{"compound": "tetragonal Zr2NiAl8", "space_group": "P4/mmm", "method": "EAM (force field)", "average volume per atom [A^3/atom]": 18.2}
{"compound": "orthorhombic Ta2S5", "space_group": "Cmmm", "method": "r2SCAN+D3(BJ)-ATM", "average volume per atom [A^3/atom]": 24.3}
{"compound": "cubic TiRuAl2", "space_group": "F-43m", "method": "DFT-LDA", "average volume per atom [A^3/atom]": 13.8}
{"compound": "tetragonal ScSbO4", "space_group": "I41/a", "method": "DFT (PBEsol)", "average volume per atom [A^3/atom]": 11.0}
{"compound": "tetragonal Rh4Cu", "space_group": "I4/m", "method": "DFT (PBEsol)", "average volume per atom [A^3/atom]": 13.1}
{"compound": "Mo2CSi", "space_group": "Pmm2", "method": "HSE06 hybrid DFT", "average volume per atom [A^3/atom]": 12.6}
{"compound": "In2SnGeTe6", "space_group": "P31m", "method": "HSE06+D3(BJ)", "average volume per atom [A^3/atom]": 30.8}
{"compound": "MgCdO2", "space_group": "I-42d", "method": "MACE-MPA-0 (machine-learned potential)", "average volume per atom [A^3/atom]": 14.4}
{"compound": "HfTiNi6", "space_group": "Cmmm", "method": "HSE06 hybrid DFT", "average volume per atom [A^3/atom]": 12.1}
{"compound": "BaCuSn3", "space_group": "I4mm", "system": "-1% biaxial strain in the (100) plane", "method": "BEEF-vdW", "average volume per atom [A^3/atom]": 28.1}
{"compound": "CoPtNi2", "space_group": "P4/mmm", "method": "DFT-LDA", "average volume per atom [A^3/atom]": 11.4}
{"compound": "monoclinic Rh4As4Se3S", "space_group": "Cm", "method": "r2SCAN+D3(BJ)-ATM", "average volume per atom [A^3/atom]": 17.8}
{"compound": "orthorhombic Zn5S2Se3", "space_group": "Imm2", "system": "-1.2% uniaxial strain along [010]", "method": "MACE-MPA-0 (machine-learned potential)", "average volume per atom [A^3/atom]": 22.2}
{"compound": "hexagonal Mo2N", "space_group": "P63/mmc", "measured": "Mo2N (I41/amd): volume 11.76 Å³/atom (diffraction)", "method": "TM", "average volume per atom [A^3/atom]": 12.0}
{"compound": "Na2MgCl4", "space_group": "Cmmm", "method": "WC", "average volume per atom [A^3/atom]": 24.5}
{"compound": "wolframite-type ScTaO4", "space_group": "P2/c", "system": "-2% uniaxial strain along [010]", "method": "vdW-DF-cx", "average volume per atom [A^3/atom]": 11.5}